First-principles data

[revPBE] HfVN₂ in No. 44: computed band gap = 0.0 eV
[RPBE] Sc₂O₃ in No. 60: computed band gap = 3.7 eV [expt.: Sc2O3 (Ia-3): band gap = 6.0 eV (approximate)]
[r2SCAN+rVV10] ZrWSi₂ in No. 47, at 3 GPa: computed band gap = 0.0 eV
[GW (G₀W₀@LDA)] t-ZrO₂: computed band gap = 5.7 eV [expt.: band gap = 5.78 eV (tetragonal, direct)]
[vdW-DF-C09] NaBiTi2O6 in P4/mmm: computed band gap = 2.0 eV [expt.: Bi0.5Na0.5TiO3 (rhombohedral perovskite, R3c): band gap = 3.07 eV (powder, UV-vis absorption)]
[PBEsol] zinc-blende AlP, in the GaP lattice: computed band gap = 1.4 eV [expt.: unstrained AlP (F-43m): band gap = 2.45 eV (300 K, indirect absorption edge)]
[PBE+U] NiCdO₄ in No. 74: computed band gap = 0.3 eV
[PBE0] ZrSnSe₄ in No. 164, (0001)-plane biaxial strain: +2%, cell clamped out of plane: computed band gap = 1.7 eV